First-principles data

Calculations on Tl7HgRu8O28 (space group #166) with r²SCAN (remark: the magnetic order is undecided) yield a largest atomic moment of 1.18 μB and a magnetisation of 0.00 T.
With r²SCAN, we obtain for La3Si2 (space group #127) (remark: the magnetic order is undecided) a largest atomic moment of 0.12 μB, a magnetisation of 0.06 T, a size of the spin polarisation at Fermi level of 33 % and a lead of parallel spins over the best other order of 4 meV per magnetic atom.
As measured, Ca4IrO6 (R-3c) has an ordered moment of 0.42 μB (for Ir, 4 K, neutron powder diffraction). With r²SCAN, we obtain for Ca4IrO6 (space group R-3c) (remark: the magnetic order is undecided) a largest atomic moment of 0.46 μB, a magnetisation of 0.08 T, a size of the spin polarisation at Fermi level of 100 % and a lead of parallel spins over the best other order of 3 meV per magnetic atom.
Calculations on Ni3PtN (space group #221) with r²SCAN (remark: the magnetic order is undecided) yield a largest atomic moment of 0.43 μB, a magnetisation of 0.34 T, a size of the spin polarisation at Fermi level of 50 % and a lead of parallel spins over the best other order of 1 meV per magnetic atom.